DFT results

- monoclinic scandium oxide fluoride [P21/c]: r²SCAN density 3.87 g/cm³, energy above competing phases -28 meV/atom, cohesive energy 6.66 eV/atom
- tetragonal ordered Ga0.5Al0.5P [P-4m2]: optB86b-vdW energy of formation -0.53 eV per atom
- orthorhombic ZnSnP14 [Pnma]: HSE06 theoretical band gap 1.88 eV [lab value: band gap 1.6 eV]
- K3SbO4 [P2/c]: r²SCAN net moment 0.00 μB per atom
- cubic cadmium peroxide [Pa-3]: r2SCAN+rVV10 energy of formation -0.72 eV per atom
- InSe containing 10^20.2 Cd atoms/cm³, grown at 650 °C and anion richness 0.6 (0 = anion-poor, 1 = anion-rich): r2SCAN log10 of the holes per cm³ 18.76, log10 of the compensating charge per cm³ 19.8, log10 of the solubility per cm³ 18.27, supersaturation 0.388 eV
- calcite-type aluminium orthoborate: r²SCAN density 3.60 g/cm³, energy above competing phases 1 meV/atom, cohesive energy 6.62 eV/atom
- cubic Bi2Si3O6(BO3)2 [I213]: G0W0 with spin-orbit coupling theoretical band gap 6.03 eV
- orthorhombic ScMg3 [Amm2]: r²SCAN energy of formation 0.00 eV per atom
- (100) tetragonal RhTaO4 surface [I41md]: r²SCAN surface energy 1.24 J/m²
- rhombohedral BaSnAs2O6 [R-3m]: GGA-PBEsol density 5.53 g/cm³
- monoclinic Ti2ON2 [C2/c]: r²SCAN net moment 0.00 μB per atom
- trigonal PdPtCu [P3m1]: r²SCAN density 14.39 g/cm³, energy above competing phases 26 meV/atom, cohesive energy 4.66 eV/atom, states at Fermi level 1.05 per eV per atom
- δ-aluminium oxide hydroxide [Pmn21]: r2SCAN+rVV10 theoretical band gap 6.90 eV
- orthorhombic La2Ru2Ge [Immm]: r²SCAN energy of formation -0.42 eV per atom
- 400 °C-annealed GaSb with an AlSb content of 14% and zinc doping of 10^19.8 cm⁻³ (growth conditions: 700 °C, anion share 0.9, 10^−1 bar hydrogen): HSE (33% exact exchange) defect energies in mass action (remark: in holes, at the solubility limit) log10 of the doping limit per cm³ 20.47